Simulation summary

1. HfO₄Si (Fmmm, No. 69), -0.8% [010] uniaxial strain: optB88-vdW (remark: doubtful) hole conductivity effective mass (directional harmonic mean) 1.810 m_e
2. A15 SiV₃ (Pm3̄n, No. 223), +0.5% isotropic strain within the (111) plane: DFT (r2SCAN) density of states within about 0.2 eV of the Fermi energy 1.428 states/eV per atom, energy difference ΔE with respect to the unstrained lattice 0.459 meV/atom, average of the two in-plane principal stresses (tension taken as positive) 1.305 GPa
3. SrPbNb2O6 (P4/mmm), +3% biaxial strain in the (001) plane: optB88-vdW density of states within about 0.2 eV of the Fermi energy 0.336 states/eV per atom, energy difference ΔE with respect to the unstrained lattice 25.48 meV/atom, average of the two in-plane principal stresses (tension taken as positive) 9.462 GPa
4. AlO₄Ta (I4̄m2, No. 119): DFT (LDA) elastic stiffness c33 236.3 GPa, elastic stiffness c44 55.75 GPa, Poisson's ratio (Voigt–Reuss–Hill average) 0.336, speed of sound (longitudinal, polycrystalline) 6.698 km s⁻¹, shear sound speed (polycrystalline) 3.329 km s⁻¹, elastic Debye temperature θD 496.3 K
5. hexagonal diamond Si (P6₃/mmc, No. 194): DFT (PBE) cell length a 3.855 Å, c-axis length 6.371 Å, mass density 2.275 g/cc, mean NN distance 2.366 Å, shortest Si–X distance (X any atom) 2.366 Å; vs measured: a = 3.8, c = 6.28 Å (Si(IV), hexagonal hP4, 293 K, metastable phase); Si (α): density = 2.33 g/cm³ (298 K)
6. NiRu₃ (Pmmm, No. 47), -1% isotropic strain within the (001) plane: DFT (LDA) calculated VBM–CBM gap 0.00 eV
7. cubic perovskite BaO₃Zr, -1.2% [111] uniaxial strain: DFT (PBEsol) calculated Eg (direct) 3.224 eV; vs measured: unstrained BaO3Zr (cubic perovskite, Pm-3m): smallest direct gap = 4.86 eV (UV-visible transmittance)
8. Al₃InN₄ (P3m1, No. 156), -1.5% equibiaxial strain in (0001), other strain components zero: HSE06@PBE calculated VBM–CBM gap 2.57 eV
9. Nb₂O₁₀TaV (Cm, No. 8): DFT (PBEsol) formation enthalpy -2.65 eV per atom
10. In₂SSe (P6̄m2, No. 187): PBE+D3(BJ) hole conductivity effective mass (directional harmonic mean) 0.155 m_e, Hill-averaged shear modulus GH 15.59 GPa, modulus of elasticity (Hill average) 39.62 GPa, elastic stiffness c11 68.47 GPa, elastic stiffness c12 23.79 GPa
11. AsPRu₂Sc₂ (P6̄, No. 174): DFT (PBEsol) atomic volume 15.3 Å³/atom
12. AlMoRu₂ (Fm3̄m, No. 225): DFT (PBE) bulk modulus K 244 GPa
13. hexagonal Ag₂O (P3̄m1, No. 164): PET-OMat-S (machine-learned potential) elastic stiffness c44 41.81 GPa, Poisson's ratio (Voigt–Reuss–Hill average) 0.369, speed of sound (longitudinal, polycrystalline) 3.862 km s⁻¹, shear sound speed (polycrystalline) 1.759 km s⁻¹, elastic Debye temperature θD 241.2 K; vs measured: Ag2O (Pn-3m): Debye temperature = 90 K
14. CdS₃Se₂Zn₄ (R3m, No. 160): DFT (PBEsol) formation enthalpy -0.71 eV per atom
15. B1 LaTe: DFT (PBE) (remark: without LO-TO splitting) highest phonon wavenumber at q = 0 (without LO–TO splitting) 148 cm^-1
16. Si2CO6 (C2), +2.4% uniaxial strain along [010], other dimensions held: DFT (PBE) hole conductivity effective mass (directional harmonic mean) 2.558 m_e
17. Al₇As₄Sb₃ (R3m, No. 160), -3% isotropic strain within the (0001) plane: DFT (PBE) hole conductivity effective mass (directional harmonic mean) 0.263 m_e, energy difference ΔE with respect to the unstrained lattice 20.08 meV/atom, average of the two in-plane principal stresses (tension taken as positive) -4.219 GPa
18. Co₆NiPt (P6̄m2, No. 187), -1% [112̄0] uniaxial strain: DFT (PBEsol) calculated VBM–CBM gap 0.00 eV
19. AlInPSb (Pmm2, No. 25), -1% isotropic strain within the (001) plane: DFT (PBE) atomic volume 27.5 Å³/atom
20. MoSe₂Te₂W (P6̄m2, No. 187), -0.75% isotropic strain within the (0001) plane: PBEsol+D3(BJ) calculated Eg (direct) 0.651 eV
21. O₃Sc₂ (R3m, No. 160), -1% [11̄00] uniaxial strain: PET-OMat-S+D3(BJ) (machine-learned potential) energy difference ΔE with respect to the unstrained lattice 0.540 meV/atom, applied uniaxial stress (σ > 0 for tension) -1.413 GPa
22. Ni2CuSn (Ama2), -0.5% biaxial strain in the (001) plane: MACE-MPA-0 (machine-learned potential) energy difference ΔE with respect to the unstrained lattice 0.490 meV/atom, average of the two in-plane principal stresses (tension taken as positive) -1.179 GPa
23. AlB₂InP₄ (Amm2, No. 38): DFT (PBE) calculated VBM–CBM gap 0.41 eV
24. AlBN2 (P3m1): GW (G0W0@PBE) calculated Eg (direct) 6.480 eV
25. AuIn₃ (P4₂/mnm, No. 136): DFT (LDA) density of states within about 0.4 eV of the Fermi energy 0.416 states/eV per atom
26. FeNaO₆Y₂ (R3̄, No. 148), -1.5% [0001] uniaxial strain: PBEsol+U (remark: doubtful) me* 2.88 m_e
27. Pb2TiReO6 (Fm-3m): DFT (PBE) calculated VBM–CBM gap 0.00 eV
28. SnCu3Hf4O12 (Im-3): MACE-MPA-0 (machine-learned potential) Hill-averaged shear modulus GH 87.45 GPa, modulus of elasticity (Hill average) 228.1 GPa, elastic stiffness c11 349.7 GPa, elastic stiffness c12 116.3 GPa, elastic stiffness c44 72.00 GPa, Poisson's ratio (Voigt–Reuss–Hill average) 0.304
29. CdSnPBi (R3m): PET-OMat-S (machine-learned potential) formation enthalpy 0.01 eV per atom
30. La₂LiNiSb₄ (P4̄m2, No. 115), -1% isotropic strain within the (100) plane: DFT (PBE) calculated VBM–CBM gap 0.00 eV
31. Zr3TiO8 (Amm2): DFT (PBEsol) formation enthalpy -3.39 eV per atom
32. MoSi₄Ti₂Zr (Pm, No. 6), +3.6% [100] uniaxial strain: MACE-MPA-0 (machine-learned potential) atomic volume 15.6 Å³/atom